DFT results

InAl2P2As (I-4m2) was studied in PET-OMat-S (machine-learned potential), where its atomic volume equals 23.5 Å³ per atom.
Within r²SCAN+D4, ordered In0.5Al0.5Sb (P-4m2) is found to have an atomic volume of 31.9 Å³ per atom.
Within PBE, cubic antiperovskite Ca3NBi is found to have an atomic volume of 23.8 Å³ per atom. Experimentally, Ca3NBi (Pm-3m) has a volume of 23.36 Å³/atom (diffraction).
Within r²SCAN, ScAl2N3 (P3m1) is found to have an atomic volume of 11.7 Å³ per atom.
TiWN (I4_1md) was studied in PET-OMat-S (machine-learned potential), where its atomic volume equals 12.3 Å³ per atom.
β-Li3N (P6_3/mmc) was studied in PET-MAD-S 1.6 (machine-learned potential), where its atomic volume equals 8.4 Å³ per atom. Experimentally, Li3N (P6/mmm) has a volume of 11.36 Å³/atom (diffraction).
zinc blende GaAs (F-43m) was studied in PET-OMat-S+D3(BJ) (machine-learned potential), where its atomic volume equals 23.0 Å³ per atom. Experimentally, it has a volume of 22.59 Å³/atom (diffraction).
AuGa2 (Fm-3m) (biaxial ε∥ = +3%, (001) plane) was studied in r²SCAN, where its atomic volume equals 19.2 Å³ per atom. Measurements on unstrained AuGa2 (Fm-3m) find a volume of 18.57 Å³/atom (diffraction).